Q: What does r2SCAN+U+rVV10 give for K3NaCr2Br9 in P-3m1?
A: The V/N is 29 Å³/atom.

Task: estimate the DFT (r2SCAN) result for La6ScMg in P4/mmm.
Answer: V/N 35 Å³/atom

Q: What does DFT (r2SCAN) give for Na3Li2IO6 in C2/m?
A: The V/N is 12 Å³/atom.

Task: estimate the DFT (r2SCAN) result for Os3Al2Si3 in P-1.
Answer: V/N 14 Å³/atom

Task: estimate the DFT (r2SCAN) result for Y4Fe2In5 in P2/m.
Answer: V/N 24 Å³/atom

Task: estimate the DFT (r2SCAN) result for Li6AgF12 in R-3.
Answer: V/N 10 Å³/atom

Q: What does DFT (r2SCAN) give for ErPtBi in F-43m?
A: The V/N is 25 Å³/atom.

Q: What does r2SCAN+rVV10 give for RaGa2Br8 in C2/m?
A: The V/N is 34 Å³/atom.

Task: estimate the DFT (r2SCAN) result for HfZr3Pd4 in Pm.
Answer: V/N 19 Å³/atom

Task: estimate the r2SCAN+rVV10 result for Cs2Re2S5 in R-3c.
Answer: V/N 29 Å³/atom
In experiments on it, the volume is 29.16 Å³/atom (diffraction).

Q: What does r2SCAN+rVV10 give for Hg2AsF3 in P-1?
A: The V/N is 20 Å³/atom.

Q: What does DFT (r2SCAN) give for TbNiSi2 in Cmcm?
A: The V/N is 16 Å³/atom.
Experiment gives it a volume of 16.24 Å³/atom (diffraction).

Q: What does DFT (r2SCAN) give for CaMgCu2Ge2 in P-3m1?
A: The V/N is 18 Å³/atom.

Task: estimate the r2SCAN+rVV10 result for CeNdBr5 in P21/m.
Answer: V/N 31 Å³/atom

Task: estimate the DFT (r2SCAN) result for Bi6O5F8 in P1.
Answer: V/N 15 Å³/atom

Q: What does r2SCAN+rVV10 give for Rb3LiCu2Br8 in P-3m1?
A: The V/N is 31 Å³/atom.

Task: estimate the DFT (r2SCAN) result for YSc2Zn6 in P6/mmm.
Answer: V/N 18 Å³/atom

Task: estimate the r2SCAN+rVV10 result for Rb14Ba2O9 in P-3.
Answer: V/N 26 Å³/atom

Task: estimate the r2SCAN+rVV10 result for Ba4NBr3 in Pmn2_1.
Answer: V/N 39 Å³/atom

Task: estimate the DFT (r2SCAN) result for MgSc2NbN4 in P2/m.
Answer: V/N 11 Å³/atom

Q: What does DFT (r2SCAN) give for ZrPt2Cu in Pmmn?
A: The V/N is 16 Å³/atom.

Task: estimate the DFT (r2SCAN) result for Ni2Cu in P-3m1.
Answer: V/N 11 Å³/atom

Task: estimate the DFT (r2SCAN) result for RbSi2O4(OH) in Pna2_1.
Answer: V/N 14 Å³/atom

Q: What does DFT (r2SCAN) give for LaMo2Ge2C in P4/mmm?
A: The V/N is 17 Å³/atom.

Task: estimate the DFT (r2SCAN) result for YRhPt in Imma.
Answer: V/N 18 Å³/atom

Task: estimate the r2SCAN+U result for Ba2CrTaO6 in Fm-3m.
Answer: V/N 13 Å³/atom

Task: estimate the DFT (r2SCAN) result for HoCu4Au in F-43m.
Answer: V/N 15 Å³/atom

Q: What does DFT (r2SCAN) give for Mn2Co3Ga in Cmmm?
A: The V/N is 12 Å³/atom.

Q: What does DFT (r2SCAN) give for Sc2Ag2Ga3 in Cmcm?
A: The V/N is 19 Å³/atom.

Task: estimate the DFT (r2SCAN) result for Ca2Cu2Sn3 in Cmcm.
Answer: V/N 23 Å³/atom

Q: What does DFT (r2SCAN) give for Sr2Pt3AuGe4 in P-4m2?
A: The V/N is 20 Å³/atom.

Q: What does r2SCAN+U give for Sr8MgMn6O20 in P1?
A: The V/N is 13 Å³/atom.